Computed values

Crystal & Space group & System & experimental value & Method & Remark & Result \\
\hline
ordered Hf$_{0.6}$Zr$_{0.4}$S$_2$ & C2/m & nanosheet, 1 layer thick & - & HSE06@PBE & - & ionisation energy 6.95 eV \\
ordered AlTe$_{0.5}$Se$_{0.5}$ & R3m & nanosheet, 4-layer-thick film & - & HSE06@PBE & - & calculated lowest direct bandgap 2.139 eV \\
SnTaZrS$_6$ & - & nanosheet & - & GGA-PBE & - & a-axis lattice constant 3.582 Å; cell length b 19.18 Å; average nearest-neighbor distance 2.513 Å; geometric thickness (center to center of the outermost atoms) 3.006 Å; mean nearest-neighbour (NN) distance of sulfur for a coordination number of 3 2.561 Å \\
FeSr$_2$H$_6$ & Fm$\bar{3}$m & (111)-oriented surface, 8.6-Å-thick slab & - & GGA-PBE & doubtful & ionisation energy 2.36 eV \\
ordered Si$_{0.125}$Ge$_{0.875}$ & P$\bar{4}$2m & neutral missing Si atom, -1.5% biaxial strain in the (001) plane, 32-atom supercell & - & GGA-PBE & - & average outward displacement of the defect's nearest neighbors -0.335 Å; largest host-atom relaxation distance 0.413 Å \\
CuTi & Pnma & - & CuTi (P4/mmm): volume = 14.08 Å³/atom (diffraction) & EAM (force field) & doubtful: it relaxed to a cell whose proportions differ from the given one's by over 8% & average volume per atom 14.8 Å³/atom \\
Zr$_2$Hf$_2$N$_3$ & R3m & - & - & GGA-PBE & - & DOS near E$_F$ (about ±0.2 eV) 0.645 states/eV per atom \\
ordered Ge$_{0.25}$Si$_{0.75}$O$_2$ & Cmmm & neutral F at an interstitial site, 24 atoms per supercell, pure elements as reference & - & GGA-PBE & - & formation enthalpy 4.30 eV \\
MgCuAl2 & Cmcm & (001) surface, 14.2 Å film & - & GGA-PBE & doubtful: it includes the strain energy of another functional's geometry & surface energy per unit area 1.36 J m⁻² \\
RuFe & Fd$\bar{3}$m & (001)-oriented surface, 5.5-Å-thick slab & - & optB88-vdW & not the ground state & surface energy per unit area 2.92 J m⁻² \\
TiTaC2 & R-3m & (11-20) surface, 9.3 Å film & - & GGA-PBEsol & - & surface energy per unit area 3.91 J m⁻² \\
Al$_2$FeMnF$_{10}$ & C2/m & - & - & r²SCAN+rVV10 & - & average volume per atom 11.8 Å³/atom \\
NiVSi & F$\bar{4}$3m & neutral vanadium interstitial, 24-atom simulation cell & - & WC & - & spin polarization around the Fermi energy 44.68 %; total magnetic moment per cell 6.07 Bohr magnetons; largest atomic spin magnetic moment 1.107 Bohr magnetons \\
GaAl2AsSb2 & Imm2 & (100) surface, 6.4 Å film & - & PBE+D3(BJ) & - & ionisation energy 4.96 eV \\
ordered In$_{0.5}$Al$_{0.5}$B$_2$N$_3$ & Cm & - & - & GGA-PBE & doubtful & directionally averaged hole effective mass (harmonic mean) 1.069 m_e \\
NbMoAl10 & P312 & neutral Nb-on-Al antisite (site 1 of 5), 36-atom cell & - & r²SCAN & - & average outward displacement of the defect's nearest neighbors 0.021 Å; largest host-atom relaxation distance 0.096 Å \\
BeLiAs & P4/nmm & (100)-oriented surface, 11.3-Å-thick slab & - & GGA-PBE & - & average nearest-neighbor distance 2.383 Å; slab thickness between the outermost nuclei 9.504 Å; smallest interatomic separation 2.189 Å \\
TiRuNb2O8 & C222 & - & - & r²SCAN & doubtful: it includes the strain energy of another functional's geometry & ΔH$_f$ -2.53 eV/atom \\
AlWMo & I4mm & - & - & optB88-vdW & - & DOS near E$_F$ (about ±0.2 eV) 0.786 states/eV per atom; average v$_F$ 3.491 10⁵ m/s \\
GeSb2Se4 & R3m & sheet, 1 layer & - & HSE03 & doubtful & electron affinity 5.54 eV \\
tetragonal silicon disulfide & - & (110)-oriented surface, 17.1-Å-thick slab & - & r²SCAN & - & ionisation energy 7.03 eV \\
hexagonal gallium nitride & - & - & band gap = 3.5 eV (hexagonal, 0 K) & HSE06@PBE & - & calculated largest gap near E$_F$ 2.945 eV; calculated energy gap between occupied and unoccupied states 2.945 eV \\
ordered ScGa$_{0.5}$Al$_{0.5}$O$_3$ & R3 & neutral missing Al atom, 40 atoms per supercell, pure elements as reference & - & MACE-MPA-0 (machine-learned potential) & - & formation enthalpy 11.06 eV \\
scheelite lanthanum niobate & - & Sr dopant on a La site, 1 out of 4 & - & r²SCAN & - & a-axis lattice constant 5.419 Å; unit cell dimension c 11.62 Å; mean dopant–neighbour distance over the 8 closest atoms 2.568 Å; ΔV$_{atom}$/V$_{atom}$ 0.742 % \\